compound; symmetry; system; theory; remark; result; measured
Ga2PAs; Cmm2; -2% uniaxial deformation along [100]; GFN1-xTB (tight binding); -; volume 23.0 Å³/atom; -
Cd3ZnS3Se; Pm; -; PBEsol+D3(BJ); doubtful: it includes the strain energy of another functional's geometry; E_f -0.65 eV atom⁻¹; -
MnZnTe2; P-4m2; -; DFT (LDA); not the ground state; E_f 0.02 eV atom⁻¹; -
cubic perovskite CsHgCl3; -; -; DFT-PBE; -; near-Fermi-level density of states (DOS, window half-width ≈ 0.2 eV) 0.081 states/eV per atom; -
LaAlH6; R-3m; -; DFT-PBEsol; without LO-TO splitting; top zone-centre optical mode 1623 1/cm; -
WMoAgAl5; P4/mmm; -; PET-MAD-S 1.6 (machine-learned potential); -; "c44 98.52 GPa; Hill-averaged Poisson ratio 0.235; polycrystalline longitudinal sound velocity 6.134 km s⁻¹; polycrystalline shear wave velocity 3.610 km s⁻¹; Debye temperature Θ_D from the average sound velocity 479.7 K"; -
SnGeSi2O8; P1; +1% biaxial strain in the (001) plane, other dimensions held; PET-MAD-S 1.6 (machine-learned potential); -; "strain energy E_s 0.333 meV per atom; average in-plane stress (tensile positive) 0.345 GPa"; -
Ta4VC5; R-3m; -; DFT-r2SCAN; -; near-Fermi-level density of states (DOS, window half-width ≈ 0.2 eV) 0.380 states/eV per atom; -
SnGe2; P-6m2; -; DFT-PBE; -; volume 27.9 Å³/atom; -
scandium monogermanide; Cmcm; -; AM05; -; "near-Fermi-level density of states (DOS, window half-width ≈ 0.2 eV) 0.514 states/eV per atom; average electron speed at the Fermi level 4.448 10⁵ m/s"; -
InAl2As3; P3m1; +2.4% uniaxial strain along [0001]; SevenNet-l3i5 (machine-learned potential); -; "strain energy E_s 3.998 meV per atom; uniaxial stress σ (positive in tension) 2.080 GPa"; -
Hg5SeTe4; Cm; (001)-plane biaxial strain: +1%; DFT-PBEsol; -; "unit-cell edge length a 15.27 Å; cell length b 4.612 Å; c-axis length 11.13 Å; mass per unit volume 7.857 g cm⁻³; mean nearest-neighbour distance 2.764 Å; shortest Hg–X distance (X in the first shell) 2.672 Å"; -
CdO; P4/nmm; on the lattice of SnO; rev-vdW-DF2; -; near-Fermi-level density of states (DOS, window half-width ≈ 0.2 eV) 0.622 states/eV per atom; -
ZrGeSi4N8; R3m; +1% biaxial strain in the (11-20) plane; DFT-PBE; -; volume 9.9 Å³/atom; -
Nb2Mo3Co3; Amm2; -; PET-OMat-S (machine-learned potential); without LO-TO splitting; top zone-centre optical mode 268 1/cm; -
Pb2HfSnTe6; P-3m1; at 3 GPa; DFT-PBE; doubtful; "unit-cell edge length a 7.730 Å; mean nearest-neighbour distance 3.019 Å"; -
HfZr3Mo2N6; P-3m1; (11-20)-plane biaxial strain: +0.5%; PET-MAD-S 1.6 (machine-learned potential); -; "strain energy E_s 0.856 meV per atom; average in-plane stress (tensile positive) 2.446 GPa"; -
Ga4Sb3As; P-43m; -; DFT-PBEsol; doubtful: it includes the strain energy of another functional's geometry; E_f -0.15 eV atom⁻¹; -
CaPbAl4S8; P422; -; HSE06@PBE; -; calculated band gap 4.13 eV; -
Sr4ScNbSe8; C2/m; -; DFT-PBE; -; "unit-cell edge length a 16.50 Å; cell length b 5.113 Å; c-axis length 10.23 Å; mass per unit volume 4.524 g cm⁻³; mean nearest-neighbour distance 2.739 Å; β (conventional cell) 107.8 degrees"; -
metatelluric acid; P2_12_12_1; -; rev-vdW-DF2; doubtful; harmonic mean of the directional hole effective masses 5.166 mₑ; -
CaVO3; Pm-3m; keeping the CaSnO3 lattice; DFT-r2SCAN; -; calculated band gap 0.00 eV; -
L12 ScGa3; Pm-3m; -; DFT-PBE; -; volume 17.5 Å³/atom; volume = 17.17 Å³/atom (diffraction)
GePb3C4; R3m; -; DFT-PBEsol; -; "mass per unit volume 9.376 g cm⁻³; mean nearest-neighbour distance 2.091 Å; unit-cell edge length a 3.206 Å; c-axis length 44.31 Å; Pb-site bond distance averaged over the first neighbor shell 2.256 Å"; -